DFT results

1. copper zinc tin sulfide (I-4, No. 82): r2SCANh theoretical band-gap energy 1.22 eV
2. spinel CdCr2S4 (Fd-3m), on the r2SCAN structure: G₀W₀@HSE06 with spin-orbit coupling theoretical band-gap energy 2.45 eV [experiment: optical gap 1.6 eV (spinel, 300 K, approximate)]
3. thallium arsenic selenide (R3m, No. 160): PBE0 theoretical band-gap energy 2.01 eV [experiment: band gap 1.3 eV]
4. vacancy-ordered double perovskite Rb2SnBr6 (Fm-3m): HSE06, corrected for spin-orbit coupling theoretical band-gap energy 2.45 eV
5. zinc-blende AlP (F-43m): HSEsol theoretical band-gap energy 2.17 eV [experiment: band gap 2.45 eV (zincblende, 298 K, indirect)]
6. cubic nickel(II) oxide, geometry optimized at the r²SCAN+U level: mBJ theoretical band-gap energy 4.44 eV [experiment: band gap 4.2 eV (probably optical gap)]
7. CsCdAuS2 (Cmme, No. 67), at the r2SCAN+rVV10 geometry: B3LYP theoretical band-gap energy 3.50 eV [experiment: CsCdAuS2 (phase not stated): band gap 3.0 eV]
8. tetragonal cadmium phosphide, structure from r2SCAN relaxation: HSE06 with spin-orbit coupling theoretical band-gap energy 0.66 eV [experiment: band gap 0.5 eV (tetragonal, approximate value)]
9. cubic sodium chlorate: PBE+D3 theoretical band-gap energy 5.57 eV
10. niobium pentafluoride (C2/m, No. 12): r2SCAN0 theoretical band-gap energy 8.38 eV
11. defect chalcopyrite cadmium indium telluride: GGA-PBEsol theoretical band-gap energy 0.80 eV [experiment: band gap 1.2 eV (295 K, photocurrent spectroscopy)]
12. hexagonal praseodymium sesquioxide, structure from r2SCAN relaxation: HISS (remark: 4f levels left out) theoretical band-gap energy 5.88 eV [experiment: band gap 3.5 eV (optical spectra)]
13. defect chalcopyrite mercury gallium selenide, at the r2SCAN+rVV10 geometry: B3LYP theoretical band-gap energy 2.14 eV [experiment: band gap 1.95 eV (defect chalcopyrite, 298 K)]
14. TaCl5 (C2/m): GGA-PBE theoretical band-gap energy 2.87 eV
15. Pb7Bi4Se13 (C2/m), on the r2SCAN+rVV10 structure: LC-ωPBE theoretical band-gap energy 4.67 eV [experiment: optical gap 0.23 eV (at an unstated temperature, by diffuse reflectance)]
16. LiCa3OsO6 (R-3c): vdW-DF2 theoretical band-gap energy 0.94 eV